Computed values

hybrid DFT (HSE06) run on Zr2SeTe3 in P-3m1 finished: calculated Eg = 0.0 eV
PET-OMat-S (machine-learned potential) run on trigonal TaSiC2 in P3m1, uniaxial strain ∥ [11-20]: -1.5% finished: strain energy per atom = 2.519 meV/atom, uniaxial tensile stress (negative in compression) = -4.571 GPa
CHGNet 0.3.0 (machine-learned potential) run on cubic ordered Cs0.75Rb0.25 in Fm-3m, +1% biaxial strain parallel to (111) finished: cell volume per atom = 108 Å3/atom
DFT-PBEsol run on monoclinic Zn2SiGeN4 in Pc, -1% biaxial strain parallel to (001) finished: cell volume per atom = 11 Å3/atom
DFT-PBEsol run on rhombohedral In2NSb in R3m, uniaxial strain ∥ [11-20]: -1.5% finished: cell volume per atom = 23 Å3/atom
PET-OMat-S (machine-learned potential) run on monoclinic GeSi2N4 in Pm, -3% biaxial strain parallel to (100) finished: cell volume per atom = 11 Å3/atom
DFT-PBEsol run on cubic Pr2MnTiO6 in Fm-3m (remark: not the ground state) finished: formation energy = -2.9 eV atom⁻¹
DFT-PBEsol run on orthorhombic InGaNAs in Pmm2 finished: longest N–X distance (X = first-shell neighbor) = 2.224 Å
MACE-MPA-0 (machine-learned potential) run on Cd4SSeTe2 in P3m1, -0.75% biaxial strain in the (0001) plane finished: cell volume per atom = 32 Å3/atom
DFT-PBE run on monoclinic ZrTaWSi6 in P2 finished: cell volume per atom = 15 Å3/atom
DFT (r2SCAN) run on hexagonal Rb5CuSe3 in P-62m, +3% (11-20) biaxial strain, out-of-plane dimension fixed finished: electron effective mass = 0.28 mₑ
PBE+D3(BJ) run on tsumoite (BiTe) finished: cell volume per atom = 34 Å3/atom [experiment: volume = 33.94 Å³/atom (diffraction)]
DFT-PBEsol run on Hf3Ti2N5 in R-3m, +2% uniaxial strain along [0001], other dimensions held finished: average DOS within approximately ±0.2 eV of the Fermi level = 0.395 states/eV per atom, strain energy per atom = 5.966 meV/atom, uniaxial tensile stress (negative in compression) = 9.137 GPa
rev-vdW-DF2 run on tetragonal GeInSbSe4 in I-4m2, at the lattice parameters of GeBiSbSe4 finished: calculated Eg = 0.0 eV
DFT-PBE run on orthorhombic YRe2SiC in Cmcm finished: average DOS within approximately ±0.2 eV of the Fermi level = 0.426 states/eV per atom
DFT-PBE run on cubic ordered PbS0.5Se0.5 in Fd-3m finished: cell volume per atom = 29 Å3/atom
DFT-PBEsol run on CaCu5-type LaCo5 in P6/mmm, -0.8% biaxial strain in the (11-20) plane finished: magnetization M = 1.1 μB per atom [experiment: unstrained LaCo5 (CaCu5 type, P6/mmm): saturation moment per atom = 1.18 μB (4.2 K)]
DFT (r2SCAN) run on thortveitite-type In2Ge2O7 in C2/m finished: calculated Eg^dir = 2.693 eV [experiment: band gap = 4.43 eV]
DFT-PBEsol run on orthorhombic ordered SnS0.125Te0.875 in Pmmm, -2% biaxial strain parallel to (100) finished: strain energy per atom = 7.970 meV/atom, direction-averaged in-plane stress σip (positive for tension) = -2.094 GPa
MACE-MPA-0 (machine-learned potential) run on InCuGa2O4 in P-6m2 finished: cell volume per atom = 12 Å3/atom
GW (G0W0 from PBEsol) run on K2AuAs in Cmcm, +2% biaxial strain in the (001) plane finished: calculated Eg^dir = 1.600 eV
GLLB-SC run on TaNbO5 in I4mm, at 8 GPa finished: electron effective mass = 0.51 mₑ
rev-vdW-DF2 run on Si3GeO8 in R-3, -1.5% biaxial strain in the (0001) plane finished: hole eff. mass (directional harmonic avg.) = 1.248 mₑ
PBE+U run on cubic Gd2Fe21B6 in Fm-3m finished: cell volume per atom = 11 Å3/atom
MACE-MPA-0+D3(BJ) (machine-learned potential) run on CaAl2Si2-type BaMg2As2 in P-3m1 finished: cell volume per atom = 26 Å3/atom
DFT (r2SCAN) run on tetragonal TaTiN2 in P4/mmm, +2.4% biaxial strain parallel to (001) finished: cell volume per atom = 11 Å3/atom
DFT-PBE run on 21R-SiC in R3m, uniaxial strain ∥ [0001]: -0.75% finished: mean ε_trans = 0.068 %
DFT-PBEsol run on L10 MnGa in P4/mmm, +1% biaxial strain in the (001) plane finished: lattice strain Δd/d0 of the (001) planes = -1.236 %
MACE-MPA-0 (machine-learned potential) run on cubic Rh2Bi in Fm-3m finished: longitudinal sound velocity vl (polycrystalline) = 3.719 km s⁻¹, isotropic aggregate VS = 1.344 km s⁻¹, Debye temperature derived from elastic moduli = 167.9 K
PBEsol+D3(BJ) run on Cd2SSe in P-6m2 finished: softest optical mode frequency at q = 0 (negative if unstable) = 75.54 cm-1
PET-OMat-S (machine-learned potential) run on cubic CuNiAuZn in F-43m finished: formation energy = -0.1 eV atom⁻¹
PET-MAD-S 1.6 (machine-learned potential) run on trigonal BaGa2H2 in P-3m1, uniaxial strain ∥ [0001]: +1.5% (remark: without LO-TO splitting) finished: top zone-centre optical mode = 1472 cm-1